First-principles data

Task: estimate the DFT-r2SCAN result for the (001) face of orthorhombic TiSn$_{3}$O$_{8}$ [Immm, #71].
Answer: surface energy 1.0 J/m2

Task: estimate the DFT-r2SCAN result for orthorhombic Ti$_{3}$CSb [Cmcm, #63].
Answer: V/N 15 Å³ per atom

Task: estimate the DFT-r2SCAN result for neutral v$_\text{O}$ in rhombohedral Gd$_{3}$YO$_{6}$ [R$\bar{3}$, #148].
Answer: vacancy-induced change in total magnetic moment 0.00 μ_B

Q: What does r²SCAN+rVV10 give for Sc6RhTe2 [P-62m]?
A: The V/N is 22 Å³ per atom.
When it is measured, the volume is 22.00 Å³/atom (diffraction).